Relaxed structures from a DFT study of H on P's site in InP (F-43m)

They can include metastable forms and reference structures, such as a clean host or a free molecule. Learned potentials proposed many of the starting structures, and made any amorphous part.

A periodic cell (HIn27P26), relaxed in r2SCAN+rVV10 with forces of up to 0.10 eV/Å left:
54
Lattice="-8.8286 0 8.8286 0 8.8286 8.8286 -8.8286 8.8286 0" pbc="T T T"
In -2.947 5.871 2.935
In -8.805 5.959 2.949
In -5.886 2.939 2.952
In -11.721 8.845 2.954
In -8.462 11.452 3.055
P -4.414 4.4 4.431
P -7.371 7.405 4.466
P -10.26 10.251 4.493
In -3 8.793 5.847
In -11.753 5.899 5.942
In -5.879 5.911 5.877
In -0.03 5.85 5.877
In -11.759 11.782 5.901
In -8.846 8.779 6.019
In -5.814 11.82 6.015
P -7.411 4.428 7.317
P -4.418 7.344 7.386
P -13.231 10.224 7.351
P -7.339 10.305 7.413
P -10.3 13.228 7.398
P -10.312 7.309 7.493
In -5.959 2.883 8.685
In -11.7 2.959 8.906
In -8.827 5.818 8.93
In -14.698 5.955 8.911
In -11.8 8.811 8.929
In -5.874 8.829 8.869
In -8.814 11.776 8.873
In -11.755 14.732 8.856
H -7.578 1.479 8.982
P -10.2 16.294 10.248
P -7.335 7.337 10.337
P -10.298 10.307 10.34
P -4.39 10.296 10.33
P -13.311 13.163 10.263
P -7.352 13.262 10.334
P -13.375 7.503 10.441
P -10.123 4.233 10.462
In -8.822 8.82 11.784
In -15.03 9.229 11.828
In -11.792 11.785 11.792
In -14.696 14.682 11.794
P -10.304 7.339 13.243
P -10.317 13.306 13.208
P -13.186 16.155 13.224
P -7.354 10.29 13.251
P -13.249 10.353 13.299
P -16.122 13.227 13.32
In -8.869 11.797 14.649
In -14.697 17.611 14.662
P -10.388 10.34 16.081
P -16.16 16.139 16.142
P -13.187 13.294 16.314
In -8.801 8.928 17.415

A periodic cell (HIn27P26, charge -2), relaxed in r2SCAN+rVV10:
54
Lattice="-8.8286 0 8.8286 0 8.8286 8.8286 -8.8286 8.8286 0" pbc="T T T"
In -8.523 9.051 0.61
In -8.878 5.856 3.022
In -2.993 5.933 2.975
P -10.277 10.35 4.326
P -4.445 4.422 4.441
P -7.348 7.345 4.411
In -8.854 8.832 5.815
In -2.936 2.955 5.877
In -5.931 5.887 5.929
In -8.853 2.88 6.031
In -14.76 8.846 5.971
P -10.327 7.37 7.306
P -7.384 10.292 7.324
P -10.279 13.262 7.338
P -4.415 7.37 7.352
P -13.296 10.366 7.427
P -7.342 4.382 7.463
In -8.881 5.909 8.817
In -2.86 5.986 8.814
In -11.793 8.823 8.808
In -5.907 8.837 8.815
In -8.83 11.778 8.822
In -14.708 11.84 9.079
P -13.238 7.313 10.242
P -10.418 4.487 10.254
P -7.38 7.363 10.297
P -10.313 10.298 10.288
P -4.448 10.298 10.313
P -7.381 13.258 10.307
P -13.118 13.369 10.342
P -10.3 16.204 10.39
H -14.851 10.664 10.519
In -8.8 2.798 11.286
In -14.989 8.838 11.38
In -5.902 5.887 11.782
In -8.845 8.841 11.782
In -11.819 11.729 11.808
In -5.917 11.788 11.781
In -11.822 17.644 11.818
P -13.327 10.152 13.125
P -16.276 13.136 13.065
P -10.31 7.37 13.263
P -7.378 10.309 13.276
P -10.309 13.154 13.32
P -13.307 16.192 13.309
In -14.756 11.708 14.559
In -11.764 8.919 14.739
In -17.601 14.723 14.681
In -11.811 14.674 14.717
P -13.316 13.156 16.112
P -16.256 16.259 16.283
P -10.21 10.17 16.371
In -11.791 11.746 17.61
In -14.724 14.7 17.59

A periodic cell (HIn27P26, charge -3, atomic moments summing to 0.6 μB), relaxed in r2SCAN+rVV10 with forces of up to 0.15 eV/Å left:
54
Lattice="-8.8286 0 8.8286 0 8.8286 8.8286 -8.8286 8.8286 0" pbc="T T T"
H -7.373 8.69 1.465
In -2.943 0.005 2.937
In -5.897 3.016 2.931
In -8.828 6.05 2.94
P -4.407 4.46 4.416
P -7.299 7.452 4.42
P -10.28 10.299 4.395
In -8.829 3.011 5.917
In -2.948 2.952 5.875
In -11.761 5.912 5.893
In -5.932 5.916 5.901
In -8.831 8.83 5.893
P -4.413 7.39 7.347
P -10.312 13.28 7.345
P -7.278 4.361 7.426
P -10.269 7.343 7.394
P -13.259 10.301 7.37
P -7.356 10.354 7.354
In -11.719 3.004 8.838
In -8.806 5.825 8.848
In -14.703 6.049 8.834
In -11.769 8.834 8.829
In -5.885 8.873 8.82
In -8.819 11.843 8.834
In -2.983 5.903 8.859
In -17.447 9.168 8.987
In -15.034 11.39 9.103
P -13.33 13.181 10.226
P -10.314 16.268 10.23
P -7.352 7.38 10.302
P -4.416 10.348 10.301
P -10.299 10.354 10.299
P -7.357 13.345 10.296
P -10.2 4.345 10.391
P -13.242 7.464 10.37
In -17.323 11.4 11.514
In -14.938 9.244 11.584
In -11.747 5.911 11.717
In -8.832 8.872 11.769
In -11.804 11.847 11.778
In -14.719 14.671 11.759
P -10.307 7.39 13.241
P -13.236 10.329 13.249
P -7.352 10.346 13.239
P -16.237 13.202 13.184
P -10.269 13.306 13.22
P -13.251 16.173 13.221
In -8.801 5.907 14.679
In -5.878 8.831 14.702
In -11.77 8.891 14.713
In -14.69 11.85 14.696
P -10.286 10.315 16.191
P -13.245 13.305 16.229
P -16.233 16.255 16.158

A periodic cell (HIn27P26, charge +1, atomic moments summing to 0.5 μB), relaxed in r2SCAN+rVV10 with forces of up to 0.13 eV/Å left:
54
Lattice="-8.8286 0 8.8286 0 8.8286 8.8286 -8.8286 8.8286 0" pbc="T T T"
In -5.89 2.958 2.936
In -5.971 8.823 2.861
In -0.183 3.172 3.102
P -4.412 4.416 4.41
P -7.381 7.355 4.401
P -10.296 10.283 4.416
In -2.937 2.975 5.888
In -5.867 5.927 5.854
In -8.807 8.831 5.903
In -5.869 11.741 5.881
P -7.408 4.456 7.313
P -10.315 7.369 7.34
P -4.414 7.364 7.362
P -13.239 10.283 7.353
P -7.355 10.306 7.364
P -10.289 13.248 7.366
In -5.734 3.166 8.637
In -8.829 5.944 8.822
In -2.903 5.936 8.819
In -11.754 8.831 8.844
In -5.88 8.846 8.828
In -2.944 11.745 8.801
In -8.818 11.783 8.836
In -17.535 8.899 8.94
P -10.335 4.454 10.248
P -13.255 7.359 10.275
P -7.355 7.377 10.298
P -10.292 10.305 10.297
P -4.415 10.311 10.301
P -13.22 13.267 10.329
P -7.353 13.251 10.3
P -10.261 16.215 10.322
H -16.11 9.502 10.377
In -11.797 5.928 11.784
In -5.889 5.929 11.764
In -8.828 8.844 11.772
In -2.958 8.834 11.754
In -11.777 11.739 11.781
In -8.844 14.69 11.783
P -10.292 7.364 13.241
P -13.288 10.261 13.195
P -7.355 10.309 13.237
P -10.318 13.22 13.245
P -13.233 16.192 13.245
P -16.149 13.272 13.271
In -11.773 8.838 14.711
In -5.899 8.832 14.691
In -8.855 11.745 14.707
In -11.774 14.708 14.707
In -8.836 5.936 14.752
P -10.258 10.263 16.224
P -13.233 13.222 16.167
P -16.158 16.212 16.218
In -14.698 14.69 17.638
